First-principles data

Hf3TaSe6Te2 (P2/m)
functional: rVV10
remark: without LO-TO splitting
highest zone-center phonon frequency: 217 cm-1

NbV2 (Fd-3m)
functional: HSE06
calculated band gap: 0.00 eV

CaMgAgY (F-43m)
functional: PET-OMat-S (machine-learned potential)
lowest optical phonon at the zone centre (negative if imaginary): 69.58 cm⁻¹

wakefieldite (YVO4), ε_[001] = +0.5%, uniaxial
functional: r2SCAN
lattice constant a: 7.120 Å
lattice constant c: 6.328 Å
density: 4.221 g/cm³
mean distance to the nearest neighbour: 1.810 Å
shortest distance from V to its first shell of neighbours: 1.712 Å
longest distance from V to its first shell of neighbours: 1.712 Å
measured: unstrained YVO4 (tetragonal, I41/amd): a = 7.144 Å; unstrained YVO4 (zircon, I41/amd): density = 4.21 g/cm³

Cs2Mg2SnTe4 (C2/m)
functional: HSE06
lowest optical phonon at the zone centre (negative if imaginary): 17.50 cm⁻¹

CS14 (R-3m), at a pressure of 3 GPa
functional: BEEF-vdW
volume: 23.6 Å³/atom
measured: CS14 (R-3m) at ambient pressure: volume = 25.30 Å³/atom (diffraction)

SrPdBr6 (R-3)
functional: evGW0@PBEsol
calculated band gap: 2.48 eV

Ta4Pt (I4/m)
functional: HSE12s
density of states within about 0.4 eV of the Fermi level: 0.608 states/eV per atom

SrGa2P2 (P6_3/mmc)
functional: optPBE-vdW
hole mass (harmonic mean over directions): 0.093 m_e

Ta2NbIr (P4/mmm)
functional: HSE06
volume: 16.7 Å³/atom

SrAgP (P-6m2)
functional: PBEsol
elastic Debye temperature: 298.4 K

ZnSiO3 (R3c)
functional: PBEsol+U
hole mass (harmonic mean over directions): 2.030 m_e

BaCaLa2O5 (Immm)
functional: PBEsol
remark: doubtful
hole mass (harmonic mean over directions): 0.957 m_e

ordered InP0.5As0.5 (P3m1), ε_biax = +2.4% in the (0001) plane, all other strains zero
functional: HSE06
calculated smallest direct gap: 0.377 eV

In4NP3 (P-4m2)
functional: GW (G₀W₀@r²SCAN)
calculated smallest direct gap: 0.473 eV

YNiAs (P6_3/mmc)
functional: TPSS
density of states within about 0.2 eV of the Fermi level: 0.422 states/eV per atom